{"formula": "cubic diamond (C)", "xc": "BLYP", "B_0 [GPa]": 407, "measured": "bulk modulus 440 GPa (diamond)"}
{"formula": "orthorhombic GdPt", "sg": "Pnma, No. 62", "xc": "PBE", "E_f [eV per atom]": -1.2, "measured": "formation enthalpy -1.133 eV/atom (powder, direct synthesis calorimetry)"}
{"formula": "tetragonal BiOBr", "sg": "P4/nmm, No. 129", "xc": "revPBE+D3", "mean atomic volume [Å^3/atom]": 21, "measured": "volume 20.64 Å³/atom (diffraction)"}
{"formula": "rock-salt GeTe", "xc": "PBEsol", "mean atomic volume [Å^3/atom]": 26, "measured": "volume 27.16 Å³/atom (diffraction)"}
{"formula": "cubic PbF2", "xc": "PBEsol", "highest zone-center phonon frequency with LO-TO splitting [cm^-1]": 321, "LO phonon frequency at Γ [cm^-1]": 321, "measured": "zone-centre LO phonon 340 cm⁻¹ (fluorite, 100 K)"}
{"formula": "double perovskite Cs2NaFeCl6", "sg": "Fm-3m", "xc": "HSEsol", "spin magnetic moment of Fe [μ_B]": 4.10, "measured": "ordered moment 3.4 μB (for Fe, 1.5 K, neutron powder diffraction)"}
{"formula": "GaN", "xc": "revPBE+D3", "shear modulus (isotropic average) [GPa]": 104, "aggregate Young's modulus [GPa]": 261, "ν (polycrystalline)": 0.260, "C11 [GPa]": 332, "C12 [GPa]": 123, "C13 [GPa]": 87.5, "measured": "shear modulus 123 GPa (isotropic average of measured elastic constants), Young's modulus 287 GPa (wurtzite), Poisson's ratio 0.183 (298 K), C11 390 GPa (wurtzite, single crystal, bulk), C12 145 GPa (298 K), C13 106 GPa (wurtzite)"}
{"formula": "calcite-type FeBO3", "xc": "HSE06", "computed minimum direct band gap [eV]": 3.67}
{"formula": "chalcopyrite ZnGeAs2", "sg": "I-42d, No. 122", "xc": "r2SCAN+D3", "computed band gap [eV]": 0.7, "measured": "band gap 1.15 eV"}
{"formula": "rhombohedral Bi", "sg": "R-3m, No. 166", "xc": "RPBE", "longitudinal wave velocity v_l [km/s]": 1.90, "transverse elastic wave velocity [km/s]": 1.01, "Θ_D [K]": 89.3, "measured": "longitudinal speed of sound 2.18 km/s (polycrystal, 293 K), transverse speed of sound 1.1 km/s (polycrystal, 293 K), Debye temperature 119 K (0 K)"}
{"formula": "bromargyrite (AgBr)", "xc": "PET-OMat (a learned potential that was trained on PBE), at its own relaxed structure and not DFT's", "mean atomic volume [Å^3/atom]": 25, "measured": "volume 24.07 Å³/atom (diffraction)"}
{"formula": "tetragonal CuFeSe2", "sg": "P-42m, No. 111", "xc": "PBE", "mean atomic volume [Å^3/atom]": 21, "measured": "CuFeSe2 (P-42c): volume 21.12 Å³/atom (diffraction)"}
{"formula": "C40 VSi2", "sg": "P6422", "xc": "rev-vdW-DF2", "net spin moment [Bohr magnetons per atom]": 0.0}
{"formula": "1T-FeI2", "xc": "B3LYP", "remark": "it relaxed far from the starting structure", "computed minimum direct band gap [eV]": 3.12}
{"formula": "hexagonal La2O3", "sg": "P-3m1, No. 164", "xc": "HSE06", "shear modulus (isotropic average) [GPa]": 41.7, "aggregate Young's modulus [GPa]": 112, "ν (polycrystalline)": 0.347, "C11 [GPa]": 215, "C12 [GPa]": 127, "C13 [GPa]": 83.4}
{"formula": "Rb2CuCl4", "sg": "Cmce", "xc": "optB88-vdW", "E_f [eV per atom]": -1.6}